DFT results

| crystal | space group | case | lab value | theory | remark | result |
|---|---|---|---|---|---|---|
| CaRhSe₃ | Cmcm | -1% biaxial strain in the (001) plane | - | PBEsol | - | electronic density of states near the Fermi level (within about 0.2 eV) 0.438 states/eV per atom; strain energy 1.752 meV per atom; mean in-plane normal stress in the tension-positive convention -1.412 GPa |
| VFeGa | I4mm | - | - | rSCAN | - | electronic density of states near the Fermi level (within about 0.2 eV) 0.502 states/eV per atom; average Fermi velocity 2.213 10⁵ m/s |
| SnIn₂GeP₄ | Fmm2 | -3% biaxial strain in the (001) plane | - | r2SCAN | - | mean atomic volume 23.6 Å^3/atom |
| C6H9AlF3NO | P21/c | - | - | rVV10 | - | bulk modulus B 12 GPa |
| TiCo₂Si₆ | P3̄m1 | - | - | PET-OMat-S (machine-learned potential) | - | mean atomic volume 14.1 Å^3/atom |
| TlInCl6 | C2 | -2.4% biaxial strain in the (001) plane | - | r2SCAN+D3(BJ) | doubtful | hole eff. mass (directional harmonic avg.) 2.081 m₀ |
| Rn | P6₃/mmc | - | - | HSE06+D3 | - | mean atomic volume 76.8 Å^3/atom |
| Ti₂Fe₂Rh₂GaAl | P4̄m2 | - | - | HISS | - | calculated lowest direct band-gap energy E_dir 1.611 eV; hole eff. mass (directional harmonic avg.) 0.406 m₀ |
| CsBrF₂ | R3̄m | - | - | HSE06+BSE | - | binding energy Eb of the lowest-energy direct exciton 4.131 eV; spectral position of the lowest-energy bright exciton 2.850 eV |
| YHCl₂ | P6₃/mmc | - | - | rMGGAC | - | hole eff. mass (directional harmonic avg.) 1.914 m₀ |
| Cu₄Ga | I4/m | - | - | r2SCAN | doubtful: it includes the strain energy of another functional's geometry | ΔHf -0.08 eV per atom |
| Mg₂Fe₃Al | R3̄m | - | - | BLYP | - | magnetization M 0.95 μB per atom |
| Ba₆InBiSb | P6̄ | - | - | PBEsol | - | mean atomic volume 42.0 Å^3/atom |
| hexagonal delafossite ScCuO₂ | - | +3.6% shear strain between [1-100] and [11-20] | unstrained ScCuO2 (3-layer polytype, R-3m): optical gap 3.88 eV (powder, UV-vis absorption spectra) | HLE17 | - | calculated lowest direct band-gap energy E_dir 3.012 eV |
| Rb2KNb3O9 | P3m1 | at 12 GPa | - | revPBE0 | - | calculated lowest direct band-gap energy E_dir 4.472 eV; median optical excitation energy 9.433 eV |
| Sc₂S₂Te | Immm | +3% biaxial strain in the (001) plane | - | r2SCAN | - | calculated lowest direct band-gap energy E_dir 1.595 eV |